DFT results

With PBEsol, we obtain for MgGaAlSe$_{4}$ [I$\bar{4}$] (at 2 GPa) a calculated band gap of 2.27 eV. With optB88-vdW, we obtain for TiPd$_{5}$ [F$\bar{4}$3m] a calculated band gap of 0.00 eV. Calculations on Al$_{4}$AsN$_{3}$ [Cm] with r2SCAN yield a calculated band gap of 0.00 eV. With PBE, we obtain for Cu2ZnSnS4 [I-4] (+4.5% uniaxial strain along [100], other dimensions held) a calculated band gap of 0.00 eV. With PW91, we obtain for IrNi$_{7}$Si$_{8}$ [Cm] a calculated band gap of 0.00 eV. Calculations on Ga$_{4}$Al$_{2}$P$_{3}$Sb$_{3}$ [P$\bar{4}$m2] (+2.4% strain applied along the [110] axis) with GW (G0W0 from PBE) yield a calculated band gap of 0.75 eV. With HSE06@PBE, we obtain for Ga$_{2}$Al$_{2}$SbAs$_{3}$ [R3m] a calculated band gap of 1.02 eV. Calculations on a nanosheet of TiMoTe$_{4}$ (-1% uniaxial strain along the shortest lattice vector) with rev-vdW-DF2 yield a calculated band gap of 0.00 eV. Calculations on magnesium silicon diphosphide [Pna2$_{1}$] with HSE06@PBE yield a calculated band gap of 2.53 eV. Experimentally, MgSiP2 (I-42d) has a band gap of 2.2 eV. With PBE0@PBE, we obtain for W2Se3Te [P3m1] a calculated band gap of 1.91 eV. Calculations on SrPbF$_{4}$ [P4/nmm] (using the BaPbF$_{4}$ cell parameters) with LDA yield a calculated band gap of 4.13 eV. Calculations on GaAl$_{2}$As$_{2}$Bi [P3m1] with r2SCAN yield a calculated band gap of 0.00 eV. Calculations on Mg$_{2}$ZnO$_{3}$ [P$\bar{3}$m1] with PBEsol yield a calculated band gap of 3.04 eV. With revPBE, we obtain for Li$_{7}$TaO$_{6}$ [R3] a calculated band gap of 4.46 eV. With r2SCAN, we obtain for Co$_{3}$PtSiGe [Pm] a calculated band gap of 0.00 eV. With HSE06@PBE, we obtain for NaC [I41/acd] (+2.25% biaxial strain in the (001) plane) a calculated band gap of 4.68 eV.